Computed values

Crystal & Symmetry & Theory & Remark & Result & expt. \\
\hline
Cs2Al4O7 & C2/m, No. 12 & r2SCAN meta-GGA & - & E_f -3.0 eV atom⁻¹ & - \\
NaAgO & I4/mmm & r2SCAN meta-GGA & - & cell volume per atom 17 Å³ per atom & volume 17.43 Å³/atom (diffraction) \\
LaMn2C2 & I4/mmm, No. 139 & r2SCAN meta-GGA & - & E_f -0.2 eV atom⁻¹ & - \\
rocksalt NaBr & - & DFT (PBE) & - & shear modulus of elasticity 11.3 GPa; Young's modulus E 28 GPa & shear modulus 11.6 GPa, Young's modulus 28 GPa (cubic, polycrystal, 293 K) \\
NaOH·H2O & Pmm2 & r2SCAN+rVV10 & - & magnetization M 0.0 Bohr magnetons per atom & - \\
SrMnCuAs2 & I-4m2, No. 119 & r2SCAN meta-GGA & - & maximum local magnetic moment 3.80 μ_B; spontaneous magnetization 0.45 T; Fermi-level spin polarization magnitude 100 %; E(lowest non-FM order) − E(FM) 80.7 meV per magnetic atom & - \\
Ra2PbTeO6 & R-3, No. 148 & HSE06 hybrid DFT & - & calculated E_gap 2.8 eV & - \\
SmGa4 & I4/mmm, No. 139 & the free ion's multiplets & - & effective magnetic moment of the free f ion at 300 K 1.6 μ_B & - \\
Cs2LiScBr6 & P-3m1 & r2SCAN meta-GGA & - & ρ 3.98 g/cm^3; energy above the convex hull of competing phases -15 meV/atom; cohesive energy of the solid 3.52 eV atom⁻¹ & - \\
MnV2O5 & Cc, No. 9 & PBE+U & - & ρ 4.49 g/cm^3 & - \\
NaRh6Sn4 & P-6m2, No. 187 & r2SCAN meta-GGA & - & cell volume per atom 18 Å³ per atom & - \\
RbCdAuS2 & Pcca & DFT (PBE) & - & cell volume per atom 29 Å³ per atom & volume 27.03 Å³/atom (diffraction) \\
BiTeBr & P21/m & HSE06 hybrid DFT & - & calculated E_gap 1.5 eV & BiTeBr (P3m1): optical gap 0.55 eV (light polarised E parallel to c) \\
Fe(SO4)F & C2/c, No. 15 & r2SCAN+U & - & ρ 3.42 g/cm^3 & - \\
ordered EuI1.5Cl0.5 & Pmc2_1, No. 26 & r2SCAN+rVV10 & the magnetic order is undecided & magnetization M 2.3 Bohr magnetons per atom & - \\
LaNiC2 & Amm2 & r2SCAN meta-GGA & - & E_f -0.3 eV atom⁻¹ & - \\
MgSnF6 & R-3, No. 148 & r2SCAN meta-GGA & - & r2SCAN electronic dielectric constant 2.08 & - \\
ZrFe2Ir4Pt & I4/mmm, No. 139 & r2SCAN meta-GGA & - & magnetization M 0.0 Bohr magnetons per atom & - \\
Hf5CuSn3 & P63/mcm & DFT (PBEsol) & - & E_f -0.4 eV atom⁻¹ & - \\
GdBO3 & P21/m & r2SCAN meta-GGA & - & calculated E_gap 4.0 eV & - \\
ordered CaSe0.5S0.5 & R-3m, No. 166 & r2SCAN+rVV10 & - & calculated E_gap 2.5 eV & - \\
BiAuOBr2 & Cmme, No. 67 & r2SCAN+rVV10 & - & magnetization M 0.0 Bohr magnetons per atom & - \\
AgBa2O2Cl2 & I4/mmm, No. 139 & r2SCAN meta-GGA & - & ρ 5.37 g/cm^3; energy above the convex hull of competing phases -36 meV/atom; cohesive energy of the solid 4.41 eV atom⁻¹; density of states at the Fermi energy 0.10 per eV per atom & - \\
Ca2Al2O5 & Pmc2_1, No. 26 & a learned potential, harmonic, on a structure that the potential relaxed and DFT didn't & - & MLIP-predicted lowest ω_opt(Γ) (< 0 if imaginary) 131 cm⁻¹; MLIP highest zone-center phonon frequency without the non-analytical correction 837 cm⁻¹; minimum phonon frequency over cell-doubling q-points with a machine-learned interatomic potential (negative values denote imaginary frequencies) -15 cm⁻¹; frequency of the most unstable phonon mode with a machine-learned interatomic potential (negative, or 0 if all modes are stable) -15 cm⁻¹; upper limit of the phonon spectrum predicted by an ML potential 921 cm⁻¹ & - \\